We ran PET-OMat-S (machine-learned potential) on cubic CdF2 and found that its volume is 13.8 Å³ per atom. In experiments on CdF2 (Fm-3m), the volume is 13.03 Å³/atom (diffraction).

When HfNiGe (F-43m) (-3.6% biaxial strain in the (001) plane) is calculated with WC, the volume is 15.6 Å³ per atom.